Calculated properties

Ti<sub>2</sub>TaVC<sub>4</sub> (R-3m) / r2SCAN+SOC / volume per atom 10.1 Å³ per atom
rhombohedral BTO, 15 GPa / GGA-PBEsol / elastic stiffness c44 143.3 GPa / isotropic Poisson ratio (VRH) 0.255 / longitudinal wave speed c<sub>L</sub> in a polycrystal 8.097 km s⁻¹ / v<sub>t</sub> (polycrystal) 4.643 km s⁻¹ / elastic Debye temperature θ<sub>D</sub> 676.9 K [experiment: BaTiO3 (P4mm) at ambient pressure: longitudinal speed of sound = 5.65 km/s (293 K, sample density 5.5 g/cm3), transverse speed of sound = 3160 m/s (298 K, poled ceramic, constant D); BaTiO3 (tetragonal, P4mm) at ambient pressure: Poisson's ratio = 0.332 (polycrystal, 293 K)]
NbPtGe (P63mc) / r2SCAN+rVV10 / electronic density of states near the Fermi level (within about 0.2 eV) 0.694 states/eV per atom
TiMoRu<sub>2</sub> (Cmcm) / HSE06 / calculated band gap E<sub>g</sub> 0.00 eV
LaFClI (R3m), +1.5% (0001) biaxial strain / rVV10 / lowest zone-center optical phonon frequency (negative if imaginary) 75.32 cm⁻¹
Mg<sub>2</sub>Al<sub>2</sub>S<sub>3</sub>Te<sub>2</sub> (P-3m1), -1.6% (0001) biaxial strain / optB86b-vdW / volume per atom 23.4 Å³ per atom
W<sub>3</sub>MoS<sub>3</sub>Se<sub>5</sub> (P3m1), 3 GPa / HSE06+D3(BJ) / volume per atom 17.4 Å³ per atom
W<sub>3</sub>Mn (Fm-3m) / r²SCAN / net magnetization 0.45 μB per atom
InAlPSb (P2221) / MACE-MPA-0 (machine-learned potential) / G<sub>VRH</sub> 25.85 GPa / E<sub>Hill</sub> 67.73 GPa / isotropic Poisson ratio (VRH) 0.310 / estimated Vickers hardness (empirical correlation) 3.903 GPa / longitudinal wave speed c<sub>L</sub> in a polycrystal 4.615 km s⁻¹ / v<sub>t</sub> (polycrystal) 2.421 km s⁻¹
Mg<sub>4</sub>AsPN<sub>6</sub> (Cm) / RPA@r2SCAN / ΔH<sub>f</sub> -0.85 eV atom⁻¹
CdZnTe2 (P3m1) / LDA / electronic density of states near the Fermi level (within about 0.2 eV) 0.456 states/eV per atom
RhAl<sub>3</sub> (Pm-3n) / PET-OMAD-S (machine-learned potential) / ΔH<sub>f</sub> -0.58 eV atom⁻¹
BeCdHgSe<sub>3</sub> (P3m1) / rMGGAC / hole effective mass m<sub>h</sub>* harmonically averaged over directions 0.386 mₑ
L21 NbRu<sub>2</sub>Al / r²SCAN / volume per atom 14.6 Å³ per atom [experiment: volume = 14.43 Å³/atom (diffraction)]
sulfur (C222<sub>1</sub>) / HSE06+D3 / lattice parameter along the a axis 5.431 Å / unit cell dimension b 8.502 Å / c-axis lattice parameter 4.861 Å / volumetric mass density 1.898 g/cc / mean distance to the closest neighbouring atom 2.005 Å / average S nearest-neighbor distance 2.005 Å [experiment: S (rhombic α, Fddd): density = 2.07 g/cm³ (293 K)]
Zr<sub>2</sub>GaN (R-3m) / SevenNet-0 (machine-learned potential) / volume per atom 16.5 Å³ per atom
Nb5Cu (P4/mmm) / HSE06 / electronic density of states near the Fermi level (within about 0.2 eV) 0.834 states/eV per atom
Ca₄PBiBr₂ (P2/m) / r2SCAN+D3(BJ)-ATM / ΔH<sub>f</sub> -1.70 eV atom⁻¹
AlGaB2Sb3As (Pm) / r2SCAN+SOC / volume per atom 22.0 Å³ per atom
χ-WCo<sub>3</sub>, -3% biaxial (0001) strain at constant perpendicular cell length / r2SCAN+rVV10 / electronic density of states near the Fermi level (within about 0.2 eV) 0.596 states/eV per atom / spin polarization near E<sub>F</sub> 16.35 % / largest on-site spin moment 0.606 μ_B / E(ε) − E(0) 51.69 meV atom⁻¹ / mean biaxial stress (tension positive) -26.64 GPa
InCrO<sub>2</sub> (R-3m), +1.5% biaxial (11-20) strain at constant perpendicular cell length / HLE17 (remark: doubtful) / spin polarization near E<sub>F</sub> 12.28 %
CrSn<sub>4</sub> (Im-3m), fixed CrAl<sub>4</sub> cell / MACE-MPA-0 (machine-learned potential) (remark: without LO-TO splitting) / highest-frequency Γ mode without LO–TO splitting 446 cm⁻¹
AlGa<sub>3</sub>N<sub>2</sub>PAs (Cm) / r2SCAN+SOC / volume per atom 15.7 Å³ per atom
Cu<sub>3</sub>Ni (Pmm2) / HSE06 / electronic density of states near the Fermi level (within about 0.2 eV) 0.330 states/eV per atom / ⟨v<sub>F</sub>⟩ 6.883 10⁵ m/s
ordered InAs<sub>0.75</sub>Sb<sub>0.25</sub> (P3m1) / r²SCAN (remark: doubtful; metallic, and in good metals electrons carry most of the heat; the lattice part leaves out scattering by electrons, so may be too high) / κ<sub>L</sub>,c(300 K) 11.55 W/(m K)
Ag (Fm-3m), +1.6% uniaxial strain along [111] / AM05 / volume per atom 16.8 Å³ per atom [experiment: unstrained Ag (Fm-3m): volume = 17.06 Å³/atom (diffraction)]
ordered PtSi<sub>0.25</sub>Ge<sub>0.75</sub> (Pm) / AM05 / electronic density of states near the Fermi level (within about 0.4 eV) 0.272 states/eV per atom
Cd2HgZnSe4 (Cm), -1.6% biaxial strain in the (001) plane / Stillinger-Weber (force field) / lowest zone-center optical phonon frequency (negative if imaginary) 58.52 cm⁻¹
2H-tungsten disulfide, +1% (0001) biaxial strain / vdW-DF3-opt1 / E(ε) − E(0) 2.966 meV atom⁻¹ / mean biaxial stress (tension positive) 2.861 GPa
CaClI (C2/m), 0.5 GPa / PBEsol+D3 / calculated band gap E<sub>g</sub> 4.04 eV
AuBiW<sub>2</sub>O<sub>8</sub> (I-4) / LDA (remark: doubtful: it includes the strain energy of another functional's geometry) / ΔH<sub>f</sub> -1.83 eV atom⁻¹
Hf3Ti2In (Cmmm), at 3 GPa / HSE06 / volume per atom 20.1 Å³ per atom